Calculations on LiLaW2S8 (I-4) with RPBE yield a computed minimum direct band gap of 0.925 eV.
Calculations on SnSiC2 (P63mc) with HSE06@PBE yield a computed minimum direct band gap of 3.391 eV.
With HSE06@PBE, we obtain for InAlO3 (R3c, #161) (in the unit cell of GaAlO3) a computed minimum direct band gap of 4.600 eV.
Calculations on InGaAl2P4 (Cm, #8) (-4.5% (001) biaxial strain) with HSE06@PBE yield a computed minimum direct band gap of 2.161 eV.
With r2SCAN meta-GGA, we obtain for Pb7GeO8 (Cm, #8) (in the unit cell of Sn7GeO8) a computed minimum direct band gap of 1.350 eV.
Calculations on MgCdZn2O4 (Amm2) (-1% uniaxial strain along [100]) with DFT (PBE) yield a computed minimum direct band gap of 0.719 eV.
With PBEsol+D3, we obtain for Zn2SnGeO6 (R3, #146) a computed minimum direct band gap of 1.995 eV.
When BN (hexagonal (layered), P63/mmc) is measured, the smallest direct gap is 6.42 eV (film, 300 K, photocurrent excitation spectroscopy). Calculations on h-BN (P63/mmc) (+3% biaxial strain in the (0001) plane) with r2SCAN meta-GGA yield a computed minimum direct band gap of 3.900 eV.
Experiment gives unstrained HfSe2 (1T, P-3m1) a smallest direct gap of 2.02 eV (reflectivity). Calculations on HfSe2 (P2_1/c, #14) (-1% (100) biaxial strain) with HSE06@PBE yield a computed minimum direct band gap of 1.755 eV.
With DFT (PBE), we obtain for HfTi3O8 (Cm, #8) ((100) in-plane biaxial strain of -1.5%, no out-of-plane cell relaxation) a computed minimum direct band gap of 2.986 eV.
With DFT (PBE), we obtain for Sc2InAlN4 (Cmmm, #65) a computed minimum direct band gap of 0.932 eV.
Experiment gives NaTaO3 (Pnma) a band gap of 4.0 eV (orthorhombic perovskite). With HSE06@PBE, we obtain for NaTaO3 (Pnma) a computed minimum direct band gap of 4.090 eV.